DFT results

Task: estimate the HSE06 result for Ba2 Pb1 Se4 Sr1 in P2/m, monoclinic ((001) in-plane biaxial strain of +1.5%).
Answer: calculated lowest direct bandgap 2.916 eV

Task: estimate the HSEsol result for Ga1 In1 S1 Te1 in P-3m1, trigonal ((0001) in-plane biaxial strain of -0.5%).
Answer: calculated lowest direct bandgap 0.419 eV

Q: What does HSE06 give for Al2 O6 Sr1 Ti1 in R-3, rhombohedral?
A: The calculated lowest direct bandgap is 5.176 eV and the harmonic average of the effective mass of holes over crystal directions is 1.007 m_0.

Task: estimate the evGW@r2SCAN result for BeCdHgZnS4 in Pm.
Answer: calculated lowest direct bandgap 2.763 eV

Q: What does PBE0 give for S5 V2 in P2_1/m, monoclinic?
A: The calculated lowest direct bandgap is 1.032 eV.

Task: estimate the M06-2X result for As5 Ga6 Sb1 in P3m1, trigonal.
Answer: calculated lowest direct bandgap 3.172 eV

Q: What does HSE12s give for Al1 As3 Ga2 in P3m1, trigonal (external pressure of 4 GPa)?
A: The calculated lowest direct bandgap is 2.154 eV.

Task: estimate the r2SCAN+rVV10 result for As1 Co2 S2 Sb1 in P2_1, monoclinic (+3% uniaxial deformation along [001], cell otherwise fixed).
Answer: calculated lowest direct bandgap 0.994 eV

As measured, Mg1 O4 Zn3 (alloy, P63mc) has a band gap of 3.83 eV (film, optical absorption).
Q: What does PBE0 give for Mg1 O4 Zn3 in Cmmm, orthorhombic (-0.8% [100] uniaxial strain)?
A: The calculated lowest direct bandgap is 3.874 eV.

Task: estimate the rVV10 result for F in Fmmm (at 1 GPa) (remark: doubtful: two programs disagree under rVV10).
Answer: calculated lowest direct bandgap 1.831 eV

Task: estimate the HSE06+D3(BJ) result for S2 Te1 in P-3m1, trigonal ((0001) in-plane biaxial strain of +1.5%).
Answer: calculated lowest direct bandgap 0.743 eV

Task: estimate the r2SCAN+D3(BJ)-ATM result for Ag1 Cd1 Cu1 Se4 Si1 in I-4, tetragonal (keeping the AgCuZnSiSe4 lattice).
Answer: calculated lowest direct bandgap 0.990 eV

Q: What does GGA-PBEsol give for SrVNO2 in Ima2?
A: The calculated lowest direct bandgap is 1.262 eV.

Q: What does HSE06 give for Au1 B1 C4 N4 in P-43m, cubic (keeping the CuBC4N4 lattice)?
A: The calculated lowest direct bandgap is 5.331 eV.

Q: What does DD-r2SCANH give for CdZn4S3Te2 in Imm2?
A: The calculated lowest direct bandgap is 2.072 eV.

Q: What does HSE06 give for tetragonal scheelite BiVO4 in I4_1/a, tetragonal (biaxially strained by +2% in the (001) plane, cell otherwise fixed)?
A: The calculated lowest direct bandgap is 3.474 eV.

Q: What does HSE06 give for pseudowollastonite-type SrSiO3 ((001) in-plane biaxial strain of +2.4%)?
A: The calculated lowest direct bandgap is 6.370 eV.

Task: estimate the B3PW91 result for Br1 Cl1 Sr1 in R-3m, rhombohedral.
Answer: calculated lowest direct bandgap 6.582 eV

Q: What does HSE06 give for As1 N1 O1 in P3_2, trigonal (keeping the PNO lattice)?
A: The calculated lowest direct bandgap is 4.588 eV.

Q: What does HSE06 give for As4 B4 In1 N1 in R3m, rhombohedral ((10-10) in-plane biaxial strain of -1.2%)?
A: The calculated lowest direct bandgap is 1.058 eV, the energy relative to the unstrained structure is 4.465 meV/atom and the mean in-plane stress (negative in compression) is -4.324 GPa.

Q: What does GGA-PBEsol give for La2 Li1 Nb1 O6 in P2_1/c, monoclinic ([001], [010] shear strain component = +4.5%)?
A: The calculated lowest direct bandgap is 3.482 eV.

Q: What does GGA-PBEsol give for Cl3 Cs2 Rb1 in P-3m1, trigonal?
A: The calculated lowest direct bandgap is 4.894 eV.

Q: What does GW (G₀W₀@HSE06) give for MgCd2ZnO4 in Imma?
A: The calculated lowest direct bandgap is 2.187 eV.

Q: What does HISS give for Au2 Mg1 Sn1 Te4 in I-4, tetragonal?
A: The calculated lowest direct bandgap is 0.507 eV.

Q: What does DSH give for Ge2 S10 Sn3 in P-3m1, trigonal ((0001) in-plane biaxial strain of -1.6%)?
A: The calculated lowest direct bandgap is 2.181 eV.

When Ga2 Te5 (I4/m) is measured, the smallest direct gap is 1.36 eV (film, optical absorption corrected for scattering).
Task: estimate the HSE06 result for Ga2 Te5 in I4/m, tetragonal (+2.25% [100] uniaxial strain).
Answer: calculated lowest direct bandgap 1.763 eV, energy relative to the unstrained structure 1.691 meV/atom and uniaxial stress (+ tensile, − compressive) 0.713 GPa

Task: estimate the GGA-PBEsol result for Al3B2As5 in Imm2 (on the lattice of Ga3B2As5).
Answer: calculated lowest direct bandgap 0.659 eV

Q: What does r2SCAN+D4 give for As1 In8 P7 in P3m1, trigonal?
A: The calculated lowest direct bandgap is 0.879 eV.

Task: estimate the evGW0@r2SCAN result for ScCu3Ga2O6 in P-3m1.
Answer: calculated lowest direct bandgap 3.439 eV

Task: estimate the LC-ωPBE result for Al1 Ga1 In2 P3 Sb1 in Cm, monoclinic ((001) in-plane biaxial strain of +2%).
Answer: calculated lowest direct bandgap 5.299 eV, energy relative to the unstrained structure 7.238 meV/atom and mean in-plane stress (negative in compression) 2.382 GPa

Q: What does HISS+SOC give for Be2 Ge2 P3 Sb1 in C2, monoclinic?
A: The calculated lowest direct bandgap is 1.640 eV and the harmonic average of the effective mass of holes over crystal directions is 0.221 m_0.

Task: estimate the r2SCAN+D3(BJ) result for K3 Rb5 S4 in Pm, monoclinic.
Answer: calculated lowest direct bandgap 2.652 eV